When ZnTa<sub>5</sub> [P-62m, No. 189] is calculated with DFT-PBEsol, the volume is 17.4 Å³ per atom.
We ran DFT-PBEsol on Nb<sub>4</sub>B<sub>2</sub>SnTe [P-6m2, No. 187] (-2.4% uniaxial strain along [11-20]) and found that its volume is 16.0 Å³ per atom.
We ran optB88-vdW on Ba<sub>2</sub>OS [R-3m, No. 166] and found that its volume is 26.6 Å³ per atom.
When AuZr<sub>2</sub> [I4/mcm, No. 140] is calculated with EAM (force field), the volume is 22.6 Å³ per atom. Experimentally, AuZr2 (I4/mmm) has a volume of 20.52 Å³/atom (diffraction).
When ZnPd<sub>3</sub> [Pm-3m, No. 221] (-1.5% biaxial strain in the (001) plane) is calculated with DFT-PBEsol, the volume is 14.1 Å³ per atom.
When Na<sub>3</sub>H<sub>2</sub>F [I4/mmm, No. 139] is calculated with DFT-HSE06, the volume is 13.3 Å³ per atom.
When AlGa<sub>3</sub>Ca [I4mm, No. 107] (at 8 GPa) is calculated with DFT-r2SCAN, the volume is 18.2 Å³ per atom.
When ordered InP<sub>0.4</sub>As<sub>0.4</sub>Sb<sub>0.2</sub> [Cm, No. 8] is calculated with DFT-PBEsol, the volume is 28.2 Å³ per atom.
We ran DFT-r2SCAN on Lu<sub>4</sub>Ba<sub>3</sub>O<sub>9</sub> [R3, No. 146] (-2.4% biaxial strain in the (10-10) plane) and found that its volume is 15.7 Å³ per atom. In the lab, unstrained Lu4Ba3O9 (R3) shows a volume of 16.24 Å³/atom (diffraction).
When calomel (mercurous chloride) is calculated with PET-OMAD-S+D3(BJ) (machine-learned potential), the volume is 25.1 Å³ per atom. As measured, HgCl (I4/mmm) has a volume of 27.35 Å³/atom (diffraction).
We ran DFT-PBEsol on ordered LaIn<sub>0.5</sub>Ga<sub>0.5</sub>O<sub>3</sub> [R-3, No. 148] and found that its volume is 12.8 Å³ per atom.
When Mg6Ga2N [Fm-3m] is calculated with PET-OMat-S (machine-learned potential), the volume is 18.0 Å³ per atom.
When MnZnF<sub>6</sub> [R-3, No. 148] is calculated with DFT-HSE06, the volume is 12.5 Å³ per atom.
We ran DFT-PBEsol on CuRu<sub>3</sub> [Pmmm, No. 47] and found that its volume is 12.9 Å³ per atom.
We ran DFT-HSE06 on ferroelectric lithium niobate [R3c, No. 161] (at 6 GPa) and found that its volume is 10.0 Å³ per atom. As measured, LiNbO3 (R3c) at ambient pressure has a volume of 10.61 Å³/atom (293 K, diffraction).
We ran DFT (LDA) on NiAs-type SnCu [P63/mmc] and found that its volume is 17.8 Å³ per atom. Experimentally, SnCu (P63/mmc) has a volume of 19.33 Å³/atom (diffraction).